DFT results

## zircon-type YAsO4 [I41/amd]
r²SCAN+rVV10 results
volume: 13.0 Å³/atom
lab value: volume = 12.40 Å³/atom (diffraction)

## Mn3Ge [Cmcm]
r²SCAN results
volume: 15.0 Å³/atom

## Zr6Nb30C24S [Cm], non-spin-polarized
r²SCAN results
volume: 13.5 Å³/atom

## Ba3Mg4Sn4 [Immm]
r²SCAN results
volume: 30.8 Å³/atom

## CrSi8As7S8 [P1]
r²SCAN+rVV10 results
volume: 22.0 Å³/atom

## Y3Ge4 [Cmcm]
r²SCAN results
volume: 22.2 Å³/atom

## YMg10Ag2 [Fmmm]
r²SCAN results
volume: 21.9 Å³/atom

## BaGa2I6 [R3]
HSE06+D3 results
volume: 41.2 Å³/atom

## Pt3ZnB [P-62m]
r²SCAN results
volume: 13.9 Å³/atom

## 1T-silicon ditelluride
optB86b-vdW results
volume: 27.6 Å³/atom

## BiZrO4 [P-1]
r²SCAN results
volume: 13.3 Å³/atom

## CaSnF6 [Fm-3m]
r²SCAN+rVV10 results
volume: 18.5 Å³/atom